DFT results

A 2D sheet of Ge1 Sb2 Se1 Te3 was studied in HSE06@PBE (remark: doubtful: the step to a band edge, which was taken from another method's bands, may not hold here), where its theoretical bandgap equals 0.65 eV.
Within DFT (PBEsol), Ir1 O4 Ru1 [Cmmm] is found to have an electronic DOS in a window of about ±0.2 eV centered on the Fermi energy of 0.465 states/eV per atom.
Pd2Au3In2Sn3 [P2/m] was studied in DFT (PBEsol), where its ΔHf equals -0.18 eV/atom.
Within PBE+D3(BJ), tetradymite-type Sb2SeTe2 (+1.2% uniaxial strain along [0001]) is found to have a softest optical mode frequency at q = 0 (negative if unstable) of 48.39 1/cm.
Within DFT (PBEsol), L12 Ni3Ge [Pm-3m] (at 2 GPa) is found to have a mean atomic volume of 10.9 Å³ per atom.
Co1 Fe1 Ni1 Pt1 [Pmmm] was studied in PET-OMat-S (machine-learned potential), where its softest optical mode frequency at q = 0 (negative if unstable) equals 129.8 1/cm.
Within DFT (PBE), AuAg9InSn [P4mm] is found to have a mean atomic volume of 18.9 Å³ per atom.
Mg1 Mn1 O8 Ti4 [F-43m] was studied in DFT (PBEsol), where its mean atomic volume equals 10.7 Å³ per atom.
face-centered cubic Re was studied in EAM (force field), where its bulk modulus K equals 372 GPa. As measured, Re (phase not stated) has a bulk modulus of 370.7 GPa (single crystal, 73 K, Reuss value from single-crystal elastic constants).
simple cubic Ge was studied in PET-MAD-S 1.6 (machine-learned potential), where its isotropic shear modulus μ (Hill approximation) equals 37.67 GPa, its Hill-averaged Young's modulus equals 96.12 GPa, its elastic stiffness c11 equals 164.0 GPa, its elastic stiffness c12 equals 25.19 GPa, its elastic stiffness c44 equals 24.39 GPa and its Poisson's ratio νH in the Hill approximation equals 0.276. Experiment gives Ge (Fd-3m) a shear modulus of 54.8 GPa, a Young's modulus of 138 GPa and a Poisson's ratio of 0.28.
Within DFT (PBEsol), Ge1 O4 Zr1 [Cmmm] (remark: without LO-TO splitting) is found to have an ω_max(Γ) of 783 1/cm. Experiment gives Ge1 O4 Zr1 (I41/a) a highest zone-centre phonon of 802 cm⁻¹ (powder, Raman spectroscopy).
HgZnSTe [Pmm2] (+1.6% biaxial strain in the (001) plane, other dimensions held) was studied in DFT (PBE), where its average distance from each atom to its closest neighbor equals 2.569 angstrom, its min. Te–1NN distance equals 2.681 angstrom and its maximum first-shell bond length around tellurium equals 2.847 angstrom.
Within LAK, Ta3 V8 W1 [R3m] (-2.4% biaxial strain in the (0001) plane) is found to have an electronic DOS in a window of about ±0.4 eV centered on the Fermi energy of 0.689 states/eV per atom.
Ga2 Mn1 O6 Si1 [P-6m2] (at 6 GPa) was studied in DFT (PBEsol), where its unit-cell edge length a equals 3.125 angstrom, its c lattice constant equals 11.86 angstrom, its theoretical density equals 5.275 g/cm^3, its average distance from each atom to its closest neighbor equals 1.834 angstrom, its min. Si–1NN distance equals 1.704 angstrom and its maximum first-shell bond length around silicon equals 1.804 angstrom.
Within PET-OMAD-S (machine-learned potential), C1 Si1 [P3m1] (-1.5% biaxial strain in the (10-10) plane) is found to have an elastic strain energy of 7.980 meV/atom and an average in-plane normal stress (+ tensile, − compressive) of -8.342 GPa.
Within GLLB-SC, Ge3 S1 Se3 Sn1 [Pm] (+3% uniaxial strain along [001]) is found to have a hole eff. mass (directional harmonic avg.) of 0.315 m_0.